DFT results

Mo7Co intermetallic (space group R-3m)
functional: SevenNet-0 (machine-learned potential)
remark: not the ground state
lowest optical phonon at the zone centre (negative if imaginary): -38.55 cm⁻¹

BiSbTe3 (space group R3m)
functional: HSE06+D3
density: 7.120 g/cm³
mean distance to the nearest neighbour: 3.043 Å
lattice constant a: 4.320 Å
lattice constant c: 30.89 Å
mean distance from the Sb site to its 6 nearest neighbours: 3.074 Å

silicon(IV) chloride (space group I-43m), external pressure of 1 GPa
functional: r²SCAN+D3(BJ)
mean electron effective mass: 0.82 m_e

Ti3Ir (space group Immm)
functional: SevenNet-0 (machine-learned potential)
volume: 16 Å³/atom
lab value: Ti3Ir (Pm-3n): volume 15.64 Å³/atom (diffraction)

Mn2PdNiSb2 (space group R3m)
functional: DFT (LDA)
remark: doubtful: it includes the strain energy of another functional's geometry
formation energy: -0.1 eV/atom

ZrWCrC (space group P-6m2)
functional: DFT (PBEsol)
formation energy: 0.0 eV/atom

Ga4PAsSb2 (space group I-42m)
functional: MGGAC
calculated band gap: 1.4 eV

manganese ruthenium phosphide MnRuP (space group P-62m)
functional: hybrid DFT (HSE06)
remark: not the ground state
density of states within about 0.2 eV of the Fermi level: 0.132 states/eV per atom
spin polarisation near the Fermi level: -36.58 %
largest spin moment on one atom: 4.129 μB